First-principles data

PET-OMat-S+D3(BJ) (machine-learned potential) predicts that CaTe (P63/mmc) (+1.5% uniaxial strain along [1-100]) has a cell volume per atom of 31.8 Å3/atom. As measured, unstrained CaTe (Fm-3m) has a volume of 31.93 Å³/atom (diffraction). PBEsol+D3 gives Al3PSb2 (I-4m2, no. 119) (at 1.5 gigapascals) a cell volume per atom of 25.4 Å3/atom. vdW-DF3-opt1 predicts that germanium dioxide (GeO2) (I4_1/amd, no. 141) has a cell volume per atom of 10.6 Å3/atom. When GeO2 (P42/mnm) is measured, the volume is 9.22 Å³/atom (diffraction). r2SCAN+SOC gives Ca2Y6Ga3Si (I4mm, no. 107) a cell volume per atom of 27.5 Å3/atom. r2SCAN+SOC predicts that TaTiRu6 (P4/mmm, no. 123) has a cell volume per atom of 14.3 Å3/atom. DFT (PBEsol) predicts that Cu2CdGeSeS3 (P1, no. 1) has a cell volume per atom of 20.2 Å3/atom. r2SCAN+D3(BJ) predicts that indium monotelluride (InTe) (R3m, no. 160) (biaxial ε∥ = -4.5%, (0001) plane) has a cell volume per atom of 33.9 Å3/atom. In experiments on unstrained InTe (Fm-3m), the volume is 29.22 Å³/atom (diffraction). r2SCAN meta-GGA gives Na2SiSeO6 (R3, no. 146) (biaxial ε∥ = +2.25%, (11-20) plane) a cell volume per atom of 10.9 Å3/atom. rMS-RPBEl predicts that Zn2Cd2STe3 (C2) has a cell volume per atom of 29.6 Å3/atom. HSE06 hybrid DFT predicts that Ir2Rh2Cu (Cm, no. 8) has a cell volume per atom of 13.4 Å3/atom. r2SCAN+D3(BJ) gives Sr2PtH4 (I4/mmm, no. 139) (biaxial ε∥ = -1%, (001) plane) a cell volume per atom of 14.1 Å3/atom. PET-OMAD-S (machine-learned potential) gives Cd3Cu (P4/mmm, no. 123) a cell volume per atom of 17.9 Å3/atom.